First-principles data

Within Stillinger-Weber (force field), ordered Hg0.375Zn0.625Te in #156 is found to have a bulk modulus K of 49 GPa. AuPb2Sn2 intermetallic in #37 (-1% (001) biaxial strain) was studied in r2SCAN, where its volume equals 27.3 Å^3/atom. Within PBE+D3(BJ), CaSn2ZnO4 (calcium tin zinc oxide) in #107 (+2% (001) biaxial strain) is found to have a mean in-plane stress (negative in compression) of 2.251 GPa. Within PBEsol, Chevrel-phase Mo6NaSe8 (+1.2% (0001) biaxial strain) is found to have a density of states within about 0.4 eV of the Fermi energy of 0.558 states/eV per atom, an E_strain of 1.397 meV per atom and a mean in-plane stress (negative in compression) of 1.010 GPa. Within MACE-MPA-0 (machine-learned potential), CuMnP (copper manganese phosphide) in #129 (under uniaxial strain of +2.4% in the [100] direction) is found to have a volume of 11.7 Å^3/atom. Within MACE-MPA-0 (machine-learned potential), CsAu3Se2 in P-3m1 (on the lattice of CsAu3S2) is found to have a bulk modulus K of 7 GPa. YLaSi2O7 in C2 was studied in PBE, where its calculated density equals 4.256 g/cm^3, its mean NN distance equals 1.768 angstrom, its lattice parameter a equals 7.123 angstrom, its b lattice parameter equals 9.241 angstrom, its unit-cell parameter c equals 4.784 angstrom and its conventional unit cell angle β equals 101.1 °. Within PBEsol, L12 Pd3Fe in Pm-3m is found to have an elastic stiffness constant C44 of 109.9 GPa, a largest atomic spin magnetic moment of 3.249 Bohr magnetons, a ν (Hill average) of 0.327, a polycrystalline longitudinal elastic wave velocity vl of 5.232 km/s, a polycrystalline transverse sound velocity of 2.656 km/s and a Debye temperature ΘD from the average sound velocity of 367.8 K. Experimentally, it has a C44 of 90 GPa (L12 ordered (Cu3Au type), 80 K) and an ordered moment of 2.73 μB (ordered AuCu3 type, for Fe). Within PBEsol, MgZnPb2Sb4 in I-4 (remark: doubtful) is found to have a density of states within about 0.2 eV of the Fermi energy of 0.104 states/eV per atom. Within r2SCAN, Cd4S3Se3Zn2 in #156 is found to have an electron band mass of 0.14 m0. ferric niobate in #65 (+2% (001) biaxial strain) was studied in PBE (remark: not the ground state; doubtful), where its density of states within about 0.2 eV of the Fermi energy equals 0.245 states/eV per atom and its DOS spin polarization near EF equals -28.68 %. In2CrO6 (indium chromium oxide) in #162 (under uniaxial strain of -1.5% in the [0001] direction) was studied in PBEsol, where its calculated energy gap equals 0.40 eV. Within SevenNet-l3i5 (machine-learned potential), Ba2SbTaO6 in Fm-3m is found to have a volume of 15.9 Å^3/atom. Within HSE06, a two-dimensional (2D) nanosheet of B2NP (uniaxially strained by +1.6% along a shortest lattice vector, transverse dimensions unchanged) is found to have an EA of 2.83 eV. Within PET-OMAD-S (machine-learned potential), ordered ZnSn0.5Ge0.5O3 in #146 is found to have an elastic stiffness constant C44 of 77.50 GPa. Within HSE06, Ge2SbScTe5 in P3m1 (+2% uniaxial strain along [1-100]) is found to have a calculated minimum direct band gap of 0.628 eV.